Al2InSb3(010) surface in Imm2, #44, 20.2 Å film / r²SCAN / calculated Eg (direct): 1.425 eV
AuHO2 in Pmn21, sheet, 2 layers / HSE06@PBE / calculated Eg (direct): 3.302 eV
AlBN2(010) surface in Pmc2_1, #26, 20.1 Å film / r²SCAN / calculated Eg (direct): 2.619 eV
CaFCl in P6_3/mmc, #194 / HSE06@PBE / calculated Eg (direct): 7.251 eV
Hf2N2ClBr in R3m, #160, nanosheet, 1 layer / r2SCAN+rVV10 / calculated Eg (direct): 2.818 eV
InBPSb in P3m1 / PBE0@PBE / calculated Eg (direct): 1.800 eV
GaAlAs2 in P3m1, (11-20) surface, 8.0 Å film / GGA-PBE / calculated Eg (direct): 1.686 eV
InCsSe3(100) surface in P2_1/c, #14, 8.0 Å film / HSE06@PBE / calculated Eg (direct): 2.754 eV
Al5PAs4 in Imm2 / HSE06@PBE / calculated Eg (direct): 2.118 eV
In2GaAlN4 in P3m1 / HSE06@PBE / calculated Eg (direct): 1.546 eV
wurtzite AlN in P63mc, (11-20) surface, 7.8 Å film / HSE06@PBE / calculated Eg (direct): 3.945 eV [measured: bulk AlN (wurtzite, P63mc): band gap = 6.2 eV (298 K)]
TlGaS2 in P3m1, sheet, 2 layers / LDA / calculated Eg (direct): 0.367 eV [measured: bulk TlGaS2 (monoclinic, C2/c): smallest direct gap = 2.62 eV (single crystal, low temperature, exciton peak plus estimated exciton binding energy, exciton absorption)]
ZnGeCSe(11-20) surface in R3m, #160, 7.1 Å film / vdW-DF2 / calculated Eg (direct): 0.715 eV
MoSSe in Cm, #8, nanosheet, 1 layer / rSCAN / calculated Eg (direct): 1.635 eV
4H-tin disulfide / HSE06@PBE / calculated Eg (direct): 2.212 eV [measured: SnS2 (CdI2 type, P-3m1): smallest direct gap = 2.88 eV (single crystal, forbidden direct transitions, optical absorption)]
HfO2 (hafnia) in P4_2/nmc, #137, (100) surface plane, 5.3 Å film / LDA / calculated Eg (direct): 2.560 eV [measured: bulk HfO2 (phase not stated): smallest direct gap = 5.9 eV]
cubic gallium nitride(110) surface, 9.5 Å film / r²SCAN / calculated Eg (direct): 2.157 eV [measured: bulk GaN (cubic, F-43m): band gap = 3.3 eV]
MgO (magnesium oxide), (110) surface plane, 11.9 Å film / HSE06@PBE / calculated Eg (direct): 3.716 eV [measured: bulk MgO (Fm-3m): band gap = 7.8 eV (direct)]
chalcostibite copper antimony disulfide(010) surface in Pnma, #62, 9.6 Å film / GGA-PBE / calculated Eg (direct): 1.006 eV [measured: bulk CuSbS2 (orthorhombic chalcostibite, Pnma): smallest direct gap = 1.41 eV (powder, UV-VIS-NIR diffuse reflectance)]
β-germanium nitride(0001) surface in P6_3/m, #176, 4.7 Å film / HSE06@PBE / calculated Eg (direct): 1.373 eV
AlIn2Cu3O6 in C2/m, #12 / GGA-PBEsol / calculated Eg (direct): 1.251 eV
corundum-type indium(III) oxide(10-11) surface in R-3c, #167, 9.2 Å film / PBE0@PBE / calculated Eg (direct): 2.938 eV [measured: bulk In2O3 (Ia-3): band gap = 2.61 eV]
SnGeH, nanosheet, with Cl for the outermost H / PBE+SOC (remark: doubtful: the gap is so narrow that the bands may be crossed or inverted) / calculated Eg (direct): 0.101 eV
GeBi2Te4 in R-3m / GGA-PBEsol / calculated Eg (direct): 0.485 eV [measured: band gap = 0.2 eV]
WMoTe4 in Cm, sheet, 1 layer / vdW-DF2 / calculated Eg (direct): 1.072 eV
AlGa2N3 in Imm2, #44 / HSE06@PBE / calculated Eg (direct): 3.779 eV [measured: AlGa2N3 (alloy, P63mc): band gap = 4.09 eV (film, photoluminescence peak)]
BiYTe3 in R3m, #160 / GLLB-SC / calculated Eg (direct): 1.527 eV
Sn2GeSe6 in C2/m, #12 / LDA / calculated Eg (direct): 0.257 eV
zinc-blende SiGe(110) surface, 6.0 Å film, hydrogen-capped / RPBE / calculated Eg (direct): 1.621 eV
FeSi-type ruthenium monosilicide in P2_13, #198 / HSEsol (remark: doubtful: the step to a band edge, which was taken from another method's bands, may not hold here) / calculated Eg (direct): 0.753 eV [measured: band gap = 0.31 eV (activated resistivity)]
Cd3SSeTe(010) surface in Imm2, #44, 11.1 Å film / HSE06@PBE / calculated Eg (direct): 1.713 eV
SnPbSe2(11-20) surface in R-3m, #166, 4.3 Å film / GGA-PBE / calculated Eg (direct): 1.375 eV